At the HSEsol level, BaTeO3 (space group P21/m) shows a theoretical energy band gap of 3.7 eV. Experiment gives it a band gap of 3.7 eV (powder, diffuse reflectance). According to DD-r2SCANH with spin-orbit coupling, CdAl₂SeS₃ (space group P1, No. 1) has a theoretical energy band gap of 4.3 eV. At the HSE06 level, Li₂SnSe₃ (space group Imm2, No. 44) shows a theoretical energy band gap of 1.9 eV. At the r2SCAN+rVV10 level, RbCaSb (space group P4/nmm, No. 129) shows a theoretical energy band gap of 2.1 eV. According to DD-RSH-CAM with spin-orbit coupling, CsSi (space group C2/c) has a theoretical energy band gap of 2.5 eV. According to r2SCAN, KAuSb (space group Cmcm) has a theoretical energy band gap of 1.1 eV. According to GW (G0W0@r2SCAN), LiBS₂O₈ (space group Pc, No. 7) has a theoretical energy band gap of 10.6 eV. According to HSE06, LiAcTiO₄ (space group I4̄, No. 82) has a theoretical energy band gap of 6.2 eV. At the HSE06 level, PtSnS (space group Pca2₁, No. 29) shows a theoretical energy band gap of 0.9 eV. According to HSE06, NaLuO2 (space group I41/amd) has a theoretical energy band gap of 5.7 eV. At the r2SCAN+rVV10 level, BaRuO₂N (space group P4/mmm, No. 123) shows a theoretical energy band gap of 0.0 eV. According to HSEsol, LiMg₂AlTe₄ (space group Pc, No. 7) has a theoretical energy band gap of 3.0 eV. At the r2SCAN+rVV10 level, BiBeCl₅ (space group P2₁/c, No. 14) shows a theoretical energy band gap of 4.0 eV. According to r2SCAN+rVV10, BaSbN (space group Pnma, No. 62) has a theoretical energy band gap of 0.4 eV. According to HSE06, La₂SnS₅ (space group Pbam, No. 55) has a theoretical energy band gap of 0.6 eV. At the HSE06 level, Li₂GeO₃ (space group Cmc2₁, No. 36) shows a theoretical energy band gap of 5.7 eV. Experiment gives Li2GeO3 (Cmc21) an optical gap of 6.0 eV. According to DD-r2SCANH with spin-orbit coupling, K₃AgO₂ (space group R3̄c, No. 167) has a theoretical energy band gap of 5.0 eV. At the r2SCAN level, Y₂TlN (space group P6₃/mmc, No. 194) shows a theoretical energy band gap of 0.0 eV. According to HSE06, CdNiTe (space group F4̄3m, No. 216) has a theoretical energy band gap of 0.0 eV. According to r2SCAN, Na₄GeO₃(O₂) (space group P1̄, No. 2) has a theoretical energy band gap of 3.3 eV. At the HSE06 level, FeSbTe (space group P21/c) shows a theoretical energy band gap of 0.8 eV. At the DD-RSH-CAM with spin-orbit coupling level, NaGeB₃ (space group Cmcm, No. 63) shows a theoretical energy band gap of 1.2 eV. At the r2SCAN level, Ca₂GaTaO₆ (space group P2₁/c, No. 14) shows a theoretical energy band gap of 5.0 eV. According to r2SCAN+U, FeCl₃ (space group Imm2, No. 44) has a theoretical energy band gap of 2.5 eV.